DFT results

Sr₂Ca₄TeSe₅ (C2, monoclinic); DD-RSH-CAM+SOC; computed band gap 3.19 eV
β-HfMo₂O₈ (C2/c, monoclinic), +2% biaxial strain in the (001) plane; r2SCAN; computed band gap 3.29 eV
AgGaSe₂O₈ (C2/m, monoclinic), on the lattice of AgAlSe2O8; PBEsol; computed band gap 0.78 eV
TaPtAl (F-43m); HSE12; computed band gap 1.43 eV
CdP₂O₆ (P3̄1m, trigonal); DSH; computed band gap 7.97 eV
barium magnesium bismuth fluoride (BaMgBiF) (P4/nmm, tetragonal); PBEsol0; computed band gap 2.21 eV [observed: band gap 0.9 eV (LaOAgS-type (1111) tetragonal, powder, diffuse reflectance)]
MgGa₂Se₂Te₂ (C2, monoclinic), +1% biaxial strain in the (100) plane; BEEF-vdW; computed band gap 1.30 eV
ordered K₀.₅Rb₁.₅GeAs₂ (Cm, monoclinic); evGW0@r²SCAN; computed band gap 1.96 eV
Zr-Cu-Sn compound ZrCuSn (P6̄m2, hexagonal); HISS; computed band gap 0.00 eV
Hf-V-Ni compound Hf₂V₃Ni (R3̄m, rhombohedral); PBEsol+DMFT; computed band gap 0.00 eV
InAuI2 (C2/m), -0.5% uniaxial strain along [100]; PBEsol+D3(BJ)+SOC; computed band gap 0.33 eV
MgGeO₃ (Cmcm, orthorhombic), on the lattice of MgSiO3; r²SCAN+D3(BJ); computed band gap 5.02 eV [observed: unstrained MgGeO3 (Pbca): optical gap 5.68 eV (polycrystal, 295 K, diffuse reflectance)]